Calculated properties

Q: What does MACE-MPA-0 (machine-learned potential) give for silica (space group C222₁, #20)?
A: The V/N is 16 A^3/atom.
In experiments on it, the volume is 15.08 Å³/atom (diffraction).

Task: estimate the GGA-PBEsol result for Ga2AlPAs2 (space group Pm) (-2% biaxial strain in the (001) plane).
Answer: V/N 21 A^3/atom

Q: What does GGA-PBEsol give for Mn2Fe2Co10NiPd (space group I4/mmm)?
A: The V/N is 11 A^3/atom.

Q: What does PET-OMAD-S (machine-learned potential) give for MoGeSi (space group I4mm, #107) (+3% axial strain in the [110] direction)?
A: The V/N is 14 A^3/atom.